intermetallic CaNbIr2Zn in F222, orthorhombic by r2SCAN => length of lattice vector a 5.830 Å, unit-cell edge length b 5.828 Å, cell length c 11.22 Å, crystal density 10.15 g/cc, ⟨dNN⟩ 2.674 Å, mean Zn–neighbor distance (4 nearest neighbors) 2.575 Å
NbVO5 (niobium vanadium oxide) in P4/nmm, tetragonal, (100) surface, 10.2 Å film by r2SCAN => electron affinity χ 5.61 eV
intermetallic Ti2CrIr in P4/mmm, tetragonal, neutral Ti-on-Ir antisite (TiIr), 32-atom cell by MS-PBEl (remark: doubtful: the average over energy may be far from the value at the Fermi level itself, and can even change the other way) => density of states N(E) averaged over approximately EF ± 0.4 eV 0.964 states/eV per atom
HfTaCrN3 (hafnium tantalum chromium nitride) in C2/m, monoclinic by PBEsol => atomic volume 10.2 Å^3/atom
Fe2Al, (0001) film, about 10 Å thick ({111} on the underlying cubic axes), with Mn for the outermost Fe by HSE06 => net magnetic moment μ 1.95 Bohr magnetons per atom
InBi3S2SeTe3 in Imm2, orthorhombic by r2SCAN => density of states N(E) averaged over approximately EF ± 0.4 eV 0.461 states/eV per atom
MgRh3Zn2O8 in R-3m, neutral O vacancy (next to 1 Mg, 2 Rh and 1 Zn), 28-atom cell, from the pure elements by PBEsol => defect formation energy 3.62 eV
Li6Sn2SiF18 in P3, trigonal by optB88-vdW => effective mass of electrons 0.96 m_e
intermetallic Hf2NbAl(010) surface in Cmcm, orthorhombic, 14.8 Å film by r2SCAN => surface energy σ 2.19 J/m²
Pt3TeS2Se3 in Cm, monoclinic, nanosheet, 1 layer by HSE12 => calculated band-gap energy 2.05 eV
Sn5Te6 (tin telluride) in C2/m, monoclinic by PBEsol => atomic volume 31.6 Å^3/atom
GeSiCSn in Pmm2, (100) surface, 5.4 Å film by r2SCAN+SOC (remark: doubtful: it includes the strain energy of another functional's geometry) => surface energy σ 0.93 J/m²
YVO4 (yttrium vanadium oxide) in I41/amd, tetragonal by LDA => calculated largest eigenvalue gap in the neighborhood of the Fermi level 2.898 eV, calculated energy gap between occupied and unoccupied states 2.898 eV; vs experiment: band gap = 3.8 eV (zircon, single crystal, optical absorption and reflectance)
Mg3Ga2GeO8 in Cm, monoclinic, neutral Mg-on-Ga antisite (MgGa) (site 2 of 2), 28-atom cell by PBEsol => net spin magnetization integrated over the cell 1 μB, max. atomic spin moment ms 0.170 μB
tetragonal BaWO4, Bi substitutional on Ba (BiBa), 1 in 4 by LDA+U => calculated largest eigenvalue gap in the neighborhood of the Fermi level 3.423 eV, calculated energy gap between occupied and unoccupied states 0.000 eV
MgCdS2 (magnesium cadmium sulfide) in P3m1, trigonal by r2SCAN => length of lattice vector a 4.093 Å, cell length c 13.24 Å
L10 CoPt in P4/mmm, Mn substituting for Pt, 6.25% Mn by PBEsol => density of states N(E) averaged over approximately EF ± 0.4 eV 1.226 states/eV per atom, spin polarization near the Fermi level -47.06 %, net spin magnetization integrated over the cell 38.13 μB, max. atomic spin moment ms 3.184 μB
VNi6Si (vanadium nickel silicide) in P4/mmm, tetragonal, Pt substitutional on Ni (Pt_Ni) (next to 8 Ni and 4 Si), 16.7% Pt by WC (remark: doubtful: the average over energy may be far from the value at the Fermi level itself, and can even change the other way) => density of states N(E) averaged over approximately EF ± 0.4 eV 0.886 states/eV per atom
Sc7Ge2Te2 in Imm2, (010) surface, 6.9 Å film by optB88-vdW => density of states N(E) averaged over approximately EF ± 0.2 eV 1.365 states/eV per atom
intermetallic Pd5Sn(10-10) surface in R32, rhombohedral, 8.3 Å film by HSE12s => calculated band-gap energy 0.00 eV
Sr2Pd4GeBi3 in P-4m2, tetragonal by HSE12 => density of states N(E) averaged over approximately EF ± 0.4 eV 0.383 states/eV per atom
SrAuAs in P-6m2, Hg substituting for Au (site 2 of 2), 1 in 12 by r2SCAN+SOC => density of states N(E) averaged over approximately EF ± 0.4 eV 0.149 states/eV per atom
intermetallic MgPd3Au12 in P4/mmm, tetragonal, Cu substitutional on Pd (CuPd) (site 2 of 2), 1 in 6 by r2SCAN => density of states N(E) averaged over approximately EF ± 0.4 eV 0.300 states/eV per atom
MgGeAs2 in I-42d, Mo substituting for Mg, 1 in 8 by HSE06 (remark: doubtful) => calculated largest eigenvalue gap in the neighborhood of the Fermi level 0.853 eV
LuB2C in Pbam, orthorhombic by r2SCAN+D4 => formation enthalpy -0.68 eV/atom
intermetallic Ca6RhPt in Amm2, orthorhombic, neutral Ca vacancy (VCa) (site 2 of 4), 24-atom cell by r2SCAN => greatest distance moved by any host atom 0.238 Å
BiSbSe2Te in P21/m, sheet, 2 layers by LDA => electron affinity χ 4.99 eV
intermetallic Nb2Pt9Au in P4/mmm, tetragonal, neutral Pt vacancy (VPt) (site 1 of 4), 24-atom cell, from the pure elements by TM (remark: doubtful: it includes the strain energy of another functional's geometry) => defect formation energy 1.68 eV
HP-Bi2O3 in P31c, trigonal by PBEsol => calculated largest eigenvalue gap in the neighborhood of the Fermi level 1.533 eV, calculated energy gap between occupied and unoccupied states 1.533 eV; vs experiment: Bi2O3 (monoclinic alpha (JCPDS 71-2274), P21/c): band gap = 2.79 eV (powder, UV-vis diffuse reflectance)
Hf3Zr2S4Se6 in Cm, monoclinic, nanosheet, 2 layers by r2SCAN+D3(BJ)+SOC => reciprocal of the direction-averaged inverse hole effective mass 0.207 m_e
intermetallic TaNb2, (001)-cut slab, about 10 Å thick by HSE12 => calculated band-gap energy 0.00 eV
Al2InGaTeSe3 in Pm by SCAN+rVV10 (remark: doubtful: it includes the strain energy of another functional's geometry) => formation enthalpy -0.60 eV/atom